Within HSE06, Ag4Al (C2/m) (on the lattice of Ag4In) is found to have a mean density of states in a window of roughly ±0.2 eV centred on E$_F$ of 0.259 states/eV per atom. MoPt2-type VPt$_2$ was studied in r2SCAN, where its volume per atom equals 14 Å^3/atom. When VPt2 (Immm) is measured, the volume is 14.39 Å³/atom (diffraction). Within PET-MAD-S 1.6+D3(BJ) (machine-learned potential), zinc-blende HgS (-1% uniaxial strain parallel to [001]) is found to have an E(ε) − E(0) of 0.131 meV per atom and a uniaxial stress (tension positive) of -0.151 GPa. Within PET-OMAD-S (machine-learned potential), As1 K1 Na2 O4 (I$\bar{4}$2m) is found to have a volume per atom of 15 Å^3/atom. C4 Hf3 Nb1 Ta4 (P1) was studied in PBEsol, where its average bond length from Hf to its 3 closest atoms equals 2.260 Å. Within r2SCAN, Al4 In2 P5 Sb1 (P3m1) is found to have a min. optical phonon freq. at Γ (imag. as negative) of 38.91 cm⁻¹, an orientation-averaged phonon thermal conductivity at 300 K of 23.81 W/(m K), an in-plane (⊥ c) lattice thermal conductivity at 300 K of 30.11 W/(m K) and a lattice thermal conductivity (κ$_{xx}$ + κ$_{yy}$ + κ$_{zz}$)/3 at 300 K with one isotope per element of 23.93 W/(m K). Within PBEsol, C3 Si2 Zr1 (Imm2) (-2.4% biaxial strain parallel to (100)) (remark: without LO-TO splitting) is found to have a highest phonon wavenumber at q = 0 (without LO–TO splitting) of 829 cm⁻¹. Na2TlPSe4 (I-42m) (at 2 GPa) was studied in AK13, where its average electronic part of the relative permittivity equals 4.623, its n$_∞$ (orientational average) equals 2.150 and its birefringence Δn (n$_e$ − n$_o$) equals 0.114. Within PET-OMAD-S (machine-learned potential), N3 Nb2 Ta1 (P31m) is found to have a volume per atom of 13 Å^3/atom. Within r2SCAN, Cd1 O2 Zn1 (I$\bar{4}$2d) (remark: without LO-TO splitting) is found to have a highest phonon wavenumber at q = 0 (without LO–TO splitting) of 533 cm⁻¹. Within PBEsol, Pt2Te2SeS (Pm) (remark: doubtful: it relaxed to a cell whose proportions differ from the given one's by over 8%) is found to have a min. optical phonon freq. at Γ (imag. as negative) of 86.90 cm⁻¹, an electron-phonon coupling strength λ of 0.281 and an electronic MFP λ$_e$ (T = 300 K) of 9.329 nm. Within PBEsol+DMFT, C2 Si1 Ti1 (P$\bar{4}$m2) (-1% uniaxial strain parallel to [110]) is found to have a largest long-lived d-shell local moment in the paramagnetic state of 0.000 μ_B and a maximum equal-time d-shell moment of 1.442 μ_B.